When a tetragonal SrSnO₃(001) slab [I4/mcm, #140] (top layer SnO₂, then SrO, from the bulk band edges) is calculated with r2SCAN meta-GGA, the ionization potential (IP) is 5.98 eV. Measurements on SrSnO3 (Pnma) find an ionisation energy of 8.024 eV (film, 11 nm, in situ UPS).
We ran r2SCAN meta-GGA on a Cs₃AlGe₂O₇(061) slab [C2/c, #15] (top layer a half layer of O, then AlO (out of CsAlGe₂O₂), Cs, CsGe₂O (out of CsAlGe₂O₂), a half layer of O and CsO, from the bulk band edges) and found that its ionization potential (IP) is 5.59 eV.